tetragonal CsAuI$_{3}$ by r2SCAN meta-GGA -> lattice constant a 8.363 Å, lattice constant c 12.26 Å, density 5.506 g/cm³, mean distance to the nearest neighbour 2.967 Å [measured: a = 8.285, c = 12.085 Å (tetragonal distorted perovskite, single crystal, 298 K, single-crystal X-ray diffraction)]
orthorhombic FeV$_{3}$O$_{6}$F$_{2}$ in Amm2, No. 38 by PBE+U -> lattice constant a 12.07 Å, lattice constant b 6.409 Å, lattice constant c 6.870 Å
orthorhombic copper gallium selenide in Pmn2$_{1}$, No. 31 by DFT-LDA -> lattice constant a 3.941 Å, lattice constant b 7.796 Å, lattice constant c 5.510 Å, density 5.713 g/cm³, mean distance to the nearest neighbour 2.350 Å, shortest distance from Ga to its first shell of neighbours 2.338 Å [measured: CuGaSe2 (chalcopyrite, I-42d): density = 5.57 g/cm³ (X-ray density, X-ray diffraction)]
2H-carborundum in P6$_{3}$mc, No. 186, -1% biaxial strain in the (0001) plane by DFT (PBEsol) -> lattice constant a 3.047 Å, lattice constant c 5.061 Å, density 3.273 g/cm³, mean distance to the nearest neighbour 1.870 Å, shortest distance from Si to its first shell of neighbours 1.870 Å, longest distance from Si to its first shell of neighbours 1.895 Å [measured: unstrained SiC (2H wurtzite, P63mc): density = 3.2 g/cm³ (single crystal, X-ray density, X-ray diffraction); unstrained SiC (2H, P63mc): a = 3.08 Å (approximate value)]
MgZn5S4Te2 in P3m1, +1.5% biaxial strain in the (0001) plane by DFT (PBEsol) -> lattice constant a 4.029 Å, lattice constant c 19.69 Å, density 4.407 g/cm³, mean distance to the nearest neighbour 2.403 Å, shortest distance from Te to its first shell of neighbours 2.565 Å, longest distance from Te to its first shell of neighbours 2.774 Å
trigonal zirconium tantalum aluminum carbide (ZrTaAlC) in P$\bar{3}$m1, No. 164 by DFT (PBE) -> lattice constant a 3.203 Å, lattice constant c 14.26 Å, density 8.161 g/cm³, mean distance to the nearest neighbour 2.399 Å
hexagonal vanadium bismuth antimonide (V$_{6}$BiSb) in P$\bar{6}$m2, No. 187 by DFT (PBE) -> lattice constant a 5.663 Å, lattice constant c 4.604 Å, density 8.265 g/cm³, mean distance to the nearest neighbour 2.579 Å, shortest distance from Sb to its first shell of neighbours 2.839 Å, longest distance from Sb to its first shell of neighbours 2.933 Å
Cd4HgZnTe6 in Cm, at 4 GPa by DFT (PBE) -> lattice constant a 19.61 Å, lattice constant b 4.491 Å, lattice constant c 9.007 Å, density 6.375 g/cm³, mean distance to the nearest neighbour 2.723 Å, mean distance from the Te site to its 4 nearest neighbours 2.756 Å
rhombohedral As$_{2}$Te$_{2}$S in R3m, No. 160 by PBE+D3(BJ) -> lattice constant a 3.920 Å, lattice constant c 27.12 Å, density 6.033 g/cm³, mean distance to the nearest neighbour 2.730 Å
tetragonal lanthanum aluminum oxide in I4/mcm, No. 140, at 16 GPa by DFT (PBEsol) -> lattice constant a 5.212 Å, lattice constant c 7.408 Å, density 7.061 g/cm³, mean distance to the nearest neighbour 1.981 Å, mean distance from the La site to its 4 nearest neighbours 2.503 Å [measured: LaAlO3 (pseudocubic perovskite, R-3c) at ambient pressure: density = 6.51 g/cm³ (single crystal, 298 K)]
tetragonal cesium zinc bromide (Cs$_{3}$ZnBr$_{5}$) in I4/mcm, No. 140 by r2SCAN meta-GGA -> lattice constant a 9.679 Å, lattice constant c 15.21 Å, density 4.024 g/cm³, mean distance to the nearest neighbour 2.965 Å, shortest distance from Br to its first shell of neighbours 2.409 Å, longest distance from Br to its first shell of neighbours 3.803 Å [measured: a = 9.633, c = 15.141 Å (X-ray diffraction)]
orthorhombic molybdenum vanadium niobium carbide (MoV$_{2}$NbC$_{4}$) in Pmm2, No. 25, at 5 GPa by r2SCAN meta-GGA -> lattice constant a 2.896 Å, lattice constant b 5.505 Å, lattice constant c 5.003 Å, density 7.054 g/cm³, mean distance to the nearest neighbour 2.124 Å, mean distance from the V site to its 6 nearest neighbours 2.136 Å